First-principles data

wurtzite GaP, +2.4% axial strain in the [11-20] direction; r²SCAN (remark: without LO-TO splitting); highest phonon wavenumber at q = 0 (without LO–TO splitting) 372 cm-1; vs observed: unstrained GaP (F-43m): highest zone-centre phonon 364.8 cm⁻¹ (far-infrared ellipsometry)
ScBN2 (space group R3m); PET-OMat-S (machine-learned potential) (remark: without LO-TO splitting); highest phonon wavenumber at q = 0 (without LO–TO splitting) 966 cm-1